## monoclinic C6H3Li2N3O7 in #4, valence-band holes
r2SCAN with spin–orbit coupling results
remark: The holes are so heavy that they may hop rather than move in bands, which the calculation assumes
thermoelectric power (TEP) at 600 K with doping of 1e+18 per cubic centimetre: 776 μV K⁻¹
thermoelectric power (TEP) at 600 K with doping of 1e+19 per cubic centimetre: 578 μV K⁻¹
thermoelectric power (TEP) at 600 K with doping of 1e+20 per cubic centimetre: 379 μV K⁻¹
thermoelectric power (TEP) at 600 K with doping of 1e+21 per cubic centimetre: 173 μV K⁻¹

## AlB2-type ZrB2 in P6/mmm
r²SCAN results
linear thermal expansion coefficient α_a at 300 K: 4.6 ×10⁻⁶ K⁻¹
thermal expansion coefficient along the b axis at 300 K: 4.6 ×10⁻⁶ K⁻¹
coefficient of thermal expansion (CTE) in the c direction at 300 K: 5.9 ×10⁻⁶ K⁻¹
experimental value: linear thermal expansion coefficient 6.6 10⁻⁶/K (polycrystal, in the basal plane, 298 to 1023 K, high-temperature X-ray diffraction), linear thermal expansion coefficient 5.9 10⁻⁶/K (along c, 300 K, high-temperature X-ray powder diffraction)